First-principles data

crystal & symmetry & method & remark & result & measured \\
\hline
orthorhombic Ba₂SmInSe₅ & Cmc2₁ & r2SCAN meta-GGA & 4f levels left out & theoretical Eg 1.57 eV & - \\
CdI2-type cobalt diiodide & - & LAK & - & V/N 33.5 Å³/atom & - \\
cubic PdIn & Pm-3m & r²SCAN+rVV10 & - & V/N 17.2 Å³/atom & - \\
Bi2MnTe4 & R-3m & r²SCAN+rVV10, corrected for spin-orbit coupling & - & formation energy -0.28 eV atom⁻¹ & - \\
tetragonal strontium acetylide & I4/mmm & PBE+D3 & - & formation energy 0.01 eV atom⁻¹ & formation enthalpy -0.26 eV/atom (298 K) \\
tetragonal yttrium tetraboride (YB₄) & P4/mbm & r2SCAN meta-GGA & - & lattice constant a 7.103 Å; lattice parameter c 4.018 Å & a = 7.12, c = 4.04 Å (UB4 type) \\
P2Se5 & P21/c & HSE06 hybrid DFT & - & lattice constant a 7.253 Å; cell parameter along the b axis 22.402 Å; lattice parameter c 6.282 Å; lattice angle β 115.40 ° & - \\
antifluorite sodium monoxide & - & DFT-LDA & - & V/N 13.2 Å³/atom & volume 14.25 Å³/atom (diffraction) \\
rhombohedral B4C & R-3m & revPBE & - & V/N 7.5 Å³/atom & - \\
NaBO2 & R-3c & HSE06 hybrid DFT & - & lattice constant a 11.883 Å; lattice parameter c 6.495 Å & a = 11.925, c = 6.439 Å (X-ray diffraction) \\
Ti₃GeC₂ MAX phase & - & r²SCAN, harmonic & without LO-TO splitting & highest-frequency Γ mode without LO–TO splitting 675 1/cm & highest zone-centre phonon 664 cm⁻¹ (highest Raman-active mode, A1g, Raman spectroscopy) \\
orthorhombic CsBi₃Se₅ & Pnma & revPBE+D3 & - & V/N 31.8 Å³/atom & volume 32.86 Å³/atom (293 K, diffraction) \\